Computed values

Measurements on GaSb (F-43m) find a band gap of 0.67 eV. With HSE06, we obtain for GaSb a computed VBM–CBM gap of 0.25 eV.

With SCAN, we obtain for trigonal In2NAs (space group P3m1, #156) a computed VBM–CBM gap of 0.00 eV.

Calculations on orthorhombic B2NP (space group Cmm2, #35) (at 4 GPa) with r2SCAN yield a computed VBM–CBM gap of 0.26 eV.

Calculations on W2Mo2S7Se (space group P3m1) (at 0.5 GPa) with HSE06@PBE yield a computed VBM–CBM gap of 1.27 eV.

Calculations on monoclinic ordered AlP0.5As0.5 (space group Cm, #8) (-0.5% uniaxial strain along [100]) with LAK yield a computed VBM–CBM gap of 2.18 eV.

Calculations on monoclinic NaHMn2O5 (space group Cm, #8) with HSEsol (remark: not the ground state) yield a computed VBM–CBM gap of 0.00 eV.

With WC, we obtain for rhombohedral Na2Mn3NbO8 (space group R-3m, #166) (remark: not the ground state) a computed VBM–CBM gap of 0.00 eV.

With optB88-vdW, we obtain for Zr2VRu3Si3 (space group Amm2) a computed VBM–CBM gap of 0.00 eV.